Simulation summary

B2NP (space group Cm) by LDA => atomic volume 9.5 Å3/atom
SnSi5 (space group I-4m2), ε_biax = +1.5% in the (001) plane by GFN1-xTB (tight binding) => atomic volume 23.7 Å3/atom
tetragonal TiPbO3 (space group P4mm) by PET-MAD-S 1.6 (machine-learned potential) => atomic volume 13.1 Å3/atom; vs lab value: volume 12.67 Å³/atom (158 K, diffraction)
AlInO3 (space group R3m), ε_biax = +1.2% in the (0001) plane by PBEsol => atomic volume 11.0 Å3/atom